crystal & symmetry & system & theory & volume [Å³ per atom] & expt. \\
\hline
monoclinic CrMnV2O8 & C2/m, monoclinic & -0.5% isotropic strain within the (001) plane & PBE & 12 & - \\
rock salt lead sulphide & - & -1.2% axial strain in the [001] direction & PBEsol & 25 & unstrained PbS (Fm-3m): volume 25.86 Å³/atom (120 K, diffraction) \\
Sn3SiGe4 & P-43m & - & rev-vdW-DF2 & 28 & - \\
Ca3Cu2O4Cl2 & I4/mmm & -2.4% uniaxial strain along [001] & PBEsol & 14 & - \\